Calculated properties

r2SCAN+U run on TaVO4 (I4_1md) finished: G-modulus = 105 GPa, E-modulus = 274 GPa
r2SCAN+rVV10 run on Y2Pd6Al (C2/m) finished: G-modulus = 40 GPa, E-modulus = 109 GPa
r2SCAN+rVV10 run on Li2Ga7 (Cm) finished: G-modulus = 45 GPa, E-modulus = 107 GPa
r2SCAN+U run on Li4Co3Ti3O7(TeO6)(TeO3) (Cm) finished: G-modulus = 60 GPa, E-modulus = 152 GPa
r2SCAN+rVV10 run on YBiMgSe4 (P2/m) finished: G-modulus = 30 GPa, E-modulus = 75 GPa
r2SCAN+rVV10 run on ordered Mg0.4Hg0.2Zn0.4Se (C2) finished: G-modulus = 20 GPa, E-modulus = 54 GPa
r2SCAN run on CaRh3P2 (C2/m) finished: G-modulus = 73 GPa, E-modulus = 191 GPa
r2SCAN run on TmNi2Ge2 (I4/mmm) finished: G-modulus = 52 GPa, E-modulus = 139 GPa
r2SCAN+rVV10 run on Sb2F7 (P21/m) finished: G-modulus = 13 GPa, E-modulus = 33 GPa
r2SCAN+D4 run on GeTe (Cmcm) finished: G-modulus = 15 GPa, E-modulus = 37 GPa [experimental value: GeTe (R3m): shear modulus 23.4 GPa (ultrasonic pulse-echo time of flight); GeTe (rhombohedral, R3m): Young's modulus 58.5 GPa (ceramic, 300 K, derived from ultrasonic sound velocities)]
r2SCAN+rVV10 run on Sr2NiZn (R3m) finished: G-modulus = 11 GPa, E-modulus = 28 GPa
r2SCAN run on ordered Zn2Sn0.125Si0.875O5 (Cm) finished: G-modulus = 30 GPa, E-modulus = 81 GPa
r2SCAN run on Sm5Ga2Bi (I4/mcm) finished: G-modulus = 29 GPa, E-modulus = 73 GPa
r2SCAN run on Pd5PbSi (P4/mmm) finished: G-modulus = 56 GPa, E-modulus = 150 GPa
r2SCAN+rVV10 run on Y5InTe4 (I4/m) finished: G-modulus = 35 GPa, E-modulus = 89 GPa
r2SCAN run on Ni2PtB (Cmcm) finished: G-modulus = 67 GPa, E-modulus = 183 GPa
r2SCAN run on Ni7InAs2 (I4/mmm) finished: G-modulus = 53 GPa, E-modulus = 144 GPa
r2SCAN run on ZnSnO2 (C2/m) finished: G-modulus = 16 GPa, E-modulus = 43 GPa
r2SCAN run on ordered Hf0.5Ti0.5Pd3 (P6_3/mmc) finished: G-modulus = 90 GPa, E-modulus = 234 GPa
r2SCAN run on Fe2Co5Ni5 (P4/mmm) finished: G-modulus = 94 GPa, E-modulus = 246 GPa
r2SCAN run on NbReSi (Ima2) finished: G-modulus = 114 GPa, E-modulus = 299 GPa
r2SCAN run on BaMg2Ge2 (I4/mmm) finished: G-modulus = 40 GPa, E-modulus = 94 GPa
r2SCAN run on Ti8Mo2Ir (C2/m) finished: G-modulus = 60 GPa, E-modulus = 158 GPa
r2SCAN run on LiGeTe2 (P-1) finished: G-modulus = 11 GPa, E-modulus = 29 GPa
r2SCAN run on CeTh2B6C3 (R-3m) finished: G-modulus = 127 GPa, E-modulus = 304 GPa
r2SCAN run on CuSe6Cl2 (P-1) finished: G-modulus = 7 GPa, E-modulus = 19 GPa
r2SCAN+rVV10 run on SrAl2Sb2O7 (R32) finished: G-modulus = 28 GPa, E-modulus = 73 GPa
r2SCAN run on MnCoSi2 (P2_1) finished: G-modulus = 114 GPa, E-modulus = 289 GPa
r2SCAN+rVV10 run on CuScTe2 (C2/m) finished: G-modulus = 28 GPa, E-modulus = 71 GPa
r2SCAN+rVV10 run on Ca35AuN12Te18 (P1) finished: G-modulus = 34 GPa, E-modulus = 83 GPa
r2SCAN run on ordered Mg0.125Cd0.875O (P3m1) finished: G-modulus = 19 GPa, E-modulus = 54 GPa
r2SCAN run on VNi4Zn3 (P4/mmm) finished: G-modulus = 77 GPa, E-modulus = 202 GPa